Computed values

Formula; Symmetry; System; measured; Functional; Remark; Result
LaFe₂Ge₂; I4/mmm; uniaxial strain ∥ [100]: +0.8%; -; r²SCAN+SOC; -; mean density of states in a window of roughly ±0.2 eV centred on EF 0.679 states/eV per atom
SrAg₅; P6/mmm; +3% biaxial (112̄0) strain at constant perpendicular cell length; -; CHGNet 0.3.0 (machine-learned potential); -; lowest zone-centre optic mode frequency (negative when imaginary) 20.60 cm⁻¹
Ca3SnSe4; P4/mmm; -2.4% biaxial strain in the (001) plane; -; DFT-LDA; -; calculated bandgap 0.20 eV
RbSi; P3m1; -; RbSi (P-43n): volume = 34.66 Å³/atom (293 K, diffraction); r²SCAN+D3(BJ); -; V/N 36.2 Å³ per atom
Ti₂PdCu; P4/mmm; in the unit cell of Sc₂PdCu; -; MGGAC; -; "mean density of states in a window of roughly ±0.2 eV centred on EF 1.039 states/eV per atom; mean Fermi velocity ⟨vF⟩ 2.848 10⁵ m/s; spin polarization near the Fermi level 25.15 %; largest single-site spin moment (m_max) 0.844 Bohr magnetons"
ZrNbSn; I4/mmm; -; -; MS0; -; V/N 20.9 Å³ per atom
zinc-blende Si₀.₅Ge₀.₅; -; +1% strain along [110], no Poisson relaxation; -; rSCAN; -; calculated direct band gap 1.910 eV
LiCdPTe₄; I4̄; uniaxial strain ∥ [110]: -2.4%; -; HSE06 hybrid DFT; -; V/N 34.1 Å³ per atom
WC-type MoP; -; -; -; DFT-LDA; -; "mean density of states in a window of roughly ±0.2 eV centred on EF 0.408 states/eV per atom; mean Fermi velocity ⟨vF⟩ 6.007 10⁵ m/s"
BiAsTe₃; P2₁/m; -; -; MVS; -; directional harmonic mean hole mass ⟨1/mh*⟩⁻¹ 0.497 m0
ordered Sn₀.₂₅Ge₀.₇₅; R3̄m; uniaxial strain ∥ [112̄0]: +1%; -; SevenNet-l3i5 (machine-learned potential); -; "E_strain 0.410 meV atom⁻¹; uniaxial stress (tension positive) 0.518 GPa"
Li₂TiF₆; P3̄1m; -; -; HSE06 hybrid DFT; without LO-TO splitting; maximum zone-center phonon frequency (no LO-TO splitting) 610 cm⁻¹